How well do first-principles methods describe Na5NiO4 (Pbca)?

Volume
- calculated, r2SCAN meta-GGA: 13.97 Å³/atom
- calculated, r²SCAN+U: 13.39 Å³/atom
- experiment: 13.64 Å³/atom (diffraction)